Computed values

Formula, Symmetry, Case, Theory, Computed VBM–CBM gap [eV], experiment
AgZn2GaS4, No. 5, -, DFT-HSE06, 2.43, -
rorisite (CaFCl), P4/nmm, -, DD-r2SCANH, 9.25, -
Ca2Co2Cu, No. 71, -, DFT-HSE06, 0.00, -
C4H6I2N2Zn, No. 63, -, HSE06+D3(BJ), 5.06, -
HgMgSe2, No. 36, using the CdMgSe2 cell parameters, DFT-PBEsol, 0.49, -
β-silicon nitride, -, -, r2SCAN+rVV10, 4.96, Si3N4 (amorphous): band gap 5.0 eV (298 K)
ScNbP2, No. 123, -, DFT-PBEsol, 0.00, -
C4H3N3, No. 7, under an applied pressure of 3 GPa, HSE06+D3(BJ), 5.34, -
TiTcPtAl, F-43m, -, DFT-HSE06, 0.72, -
VW3C2N2, P3m1, -, DFT-r2SCAN, 0.00, -
Pd10Au2In3Bi, No. 47, -, TM, 0.00, -
Hf5Si3, No. 193, using the Ti5Si3 cell parameters, DFT-PBEsol, 0.00, -
Cd3MnS3Se, No. 38, -1% (001) biaxial strain, MS1, 1.08, -
Cl, Cmce, at 6 GPa, DFT-r2SCAN, 2.84, -
Sc2GeAt2, No. 166, -, HSE06+D3(BJ), 0.46, -
ZrSe2 (zirconium diselenide), No. 166, using the TiSe2 cell parameters, HSE06+D3(BJ), 0.00, "unstrained ZrSe2 (1T, P-3m1): band gap 1.2 eV"
C4HClN2S2, No. 14, under an applied pressure of 1 GPa, vdW-DF2, 1.59, -
InAlTe3, No. 221, -, DFT-HSE06, 0.00, -
Sr2LiAgP2, No. 25, -, DFT-PBEsol, 0.00, -
Zr2Ni4GaSb, No. 164, +2% uniaxial strain parallel to [1-100], r2SCAN+rVV10, 0.00, -
CB4Cl6O, No. 160, under an applied pressure of 1 GPa, DFT (LDA), 3.73, -
C4H6N4O3Se2, No. 2, under an applied pressure of 3 GPa, r2SCAN+D3(BJ), 3.09, -
InAlAs2, No. 156, -, GW (G0W0 from r2SCAN), 1.26, -
Cr6FeCoB4, No. 38, "(001) plane strained biaxially by +1.6%, remaining dimensions unchanged", DFT-r2SCAN, 0.00, -